Simulation summary

1. Ga3B2Bi5 (space group No. 119): r2SCAN+SOC V/N 27.6 Å³/atom
2. PdSb2 (space group Pnnm), -1.2% uniaxial strain along [010]: WC V/N 23.8 Å³/atom; vs lab value: unstrained PdSb2 (Pa-3): volume = 22.45 Å³/atom (diffraction)
3. Sb2Al2N3P (space group No. 156): r2SCAN+SOC V/N 15.5 Å³/atom
4. GeCl4 (space group No. 121): rVV10 V/N 28.0 Å³/atom; vs lab value: GeCl4 (P21/c): volume = 29.76 Å³/atom (193 K, diffraction)
5. La2Rh3Ge (space group No. 166), biaxially strained by -3% in the (0001) plane: HSE06 V/N 18.2 Å³/atom
6. Hf5ZrGa3N3 (space group No. 8): PBEsol V/N 15.3 Å³/atom
7. Cr3N (space group No. 182): LDA V/N 9.7 Å³/atom
8. AcSCl (space group No. 216), biaxially strained by +0.5% in the (111) plane: PBEsol V/N 28.2 Å³/atom
9. LaMn2AlGaC (space group P4mm): SCAN+rVV10 V/N 15.9 Å³/atom
10. TiPt5P (space group No. 123): r2SCAN+rVV10 V/N 15.0 Å³/atom
11. CdHg3ZnS5 (space group R3m), at 0.5 GPa: HSE06 V/N 24.4 Å³/atom
12. ordered MnFeHf0.5Zr0.5Si2 (space group No. 21): PBEsol V/N 13.7 Å³/atom